{"compound": "IrPdCuGa", "space_group": "F-43m", "method": "HSE12s", "calculated band gap [eV]": 0.00}
{"compound": "Sr3Al2As4", "space_group": "C2/c", "method": "GGA-PBEsol", "formation energy [eV per atom]": -0.97}
{"compound": "LaIrCo2", "space_group": "C2/m", "method": "vdW-DF-cx", "density of states within about 0.2 eV of the Fermi level [states/eV per atom]": 1.086, "mean Fermi velocity [10⁵ m/s]": 2.078, "spin polarisation near the Fermi level [%]": -69.18, "largest spin moment on one atom [μB]": 0.805}
{"compound": "magnesium metasilicate post-perovskite", "space_group": "Cmcm", "system": "+1% uniaxial strain along [010]", "experiment": "unstrained MgSiO3 (Pbca): volume = 10.42 Å³/atom (diffraction)", "method": "PET-OMat-S+D3(BJ) (machine-learned potential)", "volume [Å³ per atom]": 8.3}
{"compound": "Ba2NF", "space_group": "R-3m", "method": "r2SCAN+D4", "lowest optical phonon at the zone centre (negative if imaginary) [cm⁻¹]": 56.71}
{"compound": "BePb3S4", "space_group": "I-42m", "method": "r²SCAN", "calculated smallest direct gap [eV]": 0.471}
{"compound": "CoSi2", "space_group": "I4/mcm", "system": "at 6 GPa", "method": "optB88-vdW", "remark": "without LO-TO splitting", "highest zone-center phonon frequency [cm⁻¹]": 433}
{"compound": "sodium hexafluorotantalate (NaTaF6)", "space_group": "P42/mcm", "method": "HISS+SOC", "calculated band gap [eV]": 9.36}